Computed values

Compound & Symmetry & Case & Method & Remark & Net magnetic moment [μB per atom] & measured \\
\hline
B1 neodymium monosulfide & - & uniaxial [001] strain of -2.4% & PBEsol+U & - & 1.61 & - \\
beta-cobalt & - & - & PBE & - & 1.65 & saturation moment per atom = 1.7 μB (fcc, bulk phase value) \\
Mn$_2$CoNi & Pmmm, orthorhombic & under biaxial strain of +0.75% in the (100) plane & PBE & doubtful & 0.26 & - \\
CaLa$_2$FeO$_6$ & R$\bar{3}$, rhombohedral & - & PBE+U & - & 0.40 & - \\
L12 Pt$_3$Fe & Pm$\bar{3}$m, cubic & - & LDA & not the ground state & 1.02 & Pt3Fe (disordered, Fm-3m): saturation moment per atom = 1 μB (disordered by plastic deformation, 24.9 at.% Fe) \\
spinel cadmium chromium sulfide & Fd$\bar{3}$m, cubic & opposite spins on successive (001) layers & LDA & - & 0.00 & CdCr2S4 (Fd-3m): saturation moment per atom = 0.8286 μB (single crystal, 4.5 K, SQUID magnetometry at 1 T) \\
Pb$_2$FeCoO$_6$ & Fm$\bar{3}$m, cubic & at 12 GPa & LDA & - & 0.39 & - \\
Co2RuO4 & Imma & - & HSEsol & - & 0.39 & - \\
FePtPdNi & Pmmm, orthorhombic & - & MS2 & - & 1.25 & - \\
β-AuMn & - & - & r2SCAN & not the ground state & 2.17 & - \\
WV$_2$S$_6$ & - & nanosheet & LDA & - & 0.00 & - \\
WHf$_2$VO$_8$ & Pm, monoclinic & at the lattice parameters of WTi$_2$VO$_8$ & LDA+U & - & 0.17 & - \\
Co5Ni & P2/m & -1.5% biaxial strain in the (001) plane & PBEsol & - & 1.44 & - \\
V$_2$SSe$_3$ & P3m1, trigonal & +2% biaxial strain in (0001), no Poisson relaxation & PBE & - & 0.28 & - \\
delafossite cuprous chromite & - & at 6 GPa & optB88-vdW & doubtful: the cell isn't fully relaxed & 0.19 & - \\
MnHgTe2 & R3m & - & PBEsol & not the ground state & 1.23 & - \\
corundum-type V2O3 & R-3c & - & vdW-DF-cx & - & 0.00 & - \\
Ag2Co3 & R-3m & - & r2SCAN & - & 1.09 & - \\
PbCaFeBiO$_6$ & F$\bar{4}$3m, cubic & - & PBE & - & 0.29 & - \\
FePtNi$_6$ & Fm$\bar{3}$m, cubic & uniaxial [111] strain of -4.5% & LDA & - & 0.85 & - \\
La$_2$ScFeO$_6$ & P4/mmm, tetragonal & - & SCAN & doubtful & 0.47 & - \\
ZrVSe$_3$Te & - & nanosheet & PBE & - & 0.21 & - \\
ZrCrS$_2$ & Pmm2, orthorhombic & at the lattice parameters of ZrWS$_2$ & PBE & - & 0.54 & - \\
MoVS4 & P-6m2 & +2% uniaxial strain along [1-100] & rev-vdW-DF2 & - & 0.12 & - \\